r²SCAN+rVV10 run on BaAs2Te4 (R-3m) finished: formation energy = -0.44 eV/atom
vdW-DF3-opt2 run on ordered MoSi0.5Ge1.5 (C2) finished: density of states within about 0.2 eV of the Fermi level = 0.247 states/eV per atom
r²SCAN run on Y2Se2Te (Immm) finished: volume = 32.2 Å³/atom
HSE12s run on Zr4Hf2B3C (C2) finished: volume = 16.5 Å³/atom
LDA run on ScSbCr2O6 (R3) (remark: not the ground state) finished: magnetic moment = 0.60 μB/atom
r²SCAN run on PdMoTiHf (F-43m), lattice fixed to that of HfTiMoCu finished: electron-phonon coupling constant λ = 0.116, electrons' mean free path at 300 K = 17.80 nm
r²SCAN run on moganite (silica) (C2/c), biaxial ε∥ = +1.5%, (100) plane (remark: without LO-TO splitting) finished: highest zone-center phonon = 1204 cm-1 [measured: unstrained SiO2 (rutile (stishovite), P42/mnm): highest zone-centre phonon = 967 cm⁻¹ (Raman scattering)]
r²SCAN run on cadmium metastannate (R3c) finished: theoretical band gap = 1.50 eV [measured: CdSnO3 (Pnma): band gap = 3.0 eV (powder)]
HSE run on W6MoRh (Cmmm) finished: volume = 15.5 Å³/atom
PET-OMAD-S (machine-learned potential) run on IrRhMo2 (Pmmm) finished: bulk modulus = 276 GPa
GGA-PBEsol run on Mg4Rb2KCsP4 (I4mm), biaxial ε∥ = +2%, (100) plane finished: volume = 27.3 Å³/atom
LDA run on LiBa2AgP2 (P-6m2) finished: theoretical smallest direct gap = 0.618 eV
LDA (VWN) run on Ir2Ru (P-3m1) finished: density of states within about 0.2 eV of the Fermi level = 0.909 states/eV per atom, mean Fermi velocity = 6.433 10⁵ m/s
HSE run on InAlSiS (Cc) (remark: doubtful: it includes the strain energy of another functional's geometry) finished: energy of mixing from Al2SiS and In2SiS in the I-42d structure = -8.886 meV/atom
Stillinger-Weber (force field) run on sphalerite (zinc sulphide), biaxial ε∥ = -2%, (110) plane finished: volume = 19.4 Å³/atom [measured: unstrained ZnS (F-43m): volume = 19.84 Å³/atom (diffraction)]
r²SCAN run on InCuSTe (I212121) finished: lowest optical phonon at the zone centre (negative if imaginary) = 58.00 cm⁻¹
r²SCAN run on Ga2MgSr (R3m) (remark: doubtful) finished: Drude plasma energy (along c) = 4.442 eV
PET-OMat-S (machine-learned potential) run on Hf3Si2 (P4/mbm), biaxial ε∥ = +1%, (001) plane finished: energy relative to the unstrained cell = 3.157 meV/atom, mean in-plane stress, positive in tension = 2.748 GPa
GGA-PBEsol run on MgCd3S4 (R3m), -1.5% biaxial strain in the (10-10) plane finished: lowest optical phonon at the zone centre (negative if imaginary) = 31.91 cm⁻¹
HSE run on ZrSnCl6 (R-3), +1.6% strain applied along the [0001] axis finished: theoretical smallest direct gap = 3.388 eV, energy relative to the unstrained cell = 0.450 meV/atom, uniaxial stress, positive in tension = 0.306 GPa
GGA-PBEsol run on TiGe (P4/mmm) finished: lowest optical phonon at the zone centre (negative if imaginary) = 153.1 cm⁻¹
rigid-ion Morse (force field) run on SnMg4GeO8 (F-43m) finished: shear modulus (Hill average) = 62.03 GPa, Young's modulus (Hill average) = 163.8 GPa, elastic constant C11 = 204.6 GPa, elastic constant C12 = 126.0 GPa, elastic constant C44 = 84.28 GPa, Poisson's ratio (Hill average) = 0.321
TM run on SnPbY2O6 (R-3) (remark: doubtful: it includes the strain energy of another functional's geometry) finished: formation energy = -2.51 eV/atom
GGA-PBEsol run on V2Na2Br5Cl (Amm2) (remark: not the ground state; doubtful: two programs disagree under PBEsol) finished: volume = 27.9 Å³/atom
optB88-vdW run on CdSrRb2Cl6 (Fm-3m) finished: theoretical band gap = 4.05 eV
GGA-PBEsol run on In3CuLa4 (Pmm2), uniaxially strained by +1% along [010], zero transverse strain finished: density of states within about 0.2 eV of the Fermi level = 1.044 states/eV per atom, energy relative to the unstrained cell = 0.556 meV/atom, uniaxial stress, positive in tension = 0.603 GPa
MEAM (force field) run on A15 iron, biaxial ε∥ = +1.2%, (001) plane finished: lowest optical phonon at the zone centre (negative if imaginary) = 125.6 cm⁻¹
r²SCAN+D3(BJ) run on GaBNAs (P-6m2), under 1 GPa finished: lowest optical phonon at the zone centre (negative if imaginary) = 36.22 cm⁻¹
r²SCAN run on AgPt2Ga (I4/mmm) finished: resistivity times mean free path, ρλ (in the basal plane) = 13.45 10⁻¹⁶ Ω m², resistivity times mean free path, ρλ (along c) = 8.213 10⁻¹⁶ Ω m²
GGA-PBEsol run on La4Sc (R-3m), at 1 GPa (remark: without LO-TO splitting) finished: highest zone-center phonon = 153 cm-1
PET-OMat-S (machine-learned potential) run on rock-salt tantalum carbide, biaxial ε∥ = -1.5%, (110) plane finished: volume = 11.0 Å³/atom [measured: unstrained TaC (Fm-3m): volume = 11.04 Å³/atom (diffraction)]
r²SCAN run on zinc-blende aluminum phosphide (F-43m), -1% strain applied along the [110] axis finished: lowest optical phonon at the zone centre (negative if imaginary) = 440.8 cm⁻¹, mean lattice thermal conductivity at 300 K = 109.8 W/(m K), mean lattice thermal conductivity at 300 K with a single isotope of each element = 109.8 W/(m K) [measured: unstrained AlP (zincblende, F-43m): thermal conductivity = 90 W/(m K) (298 K)]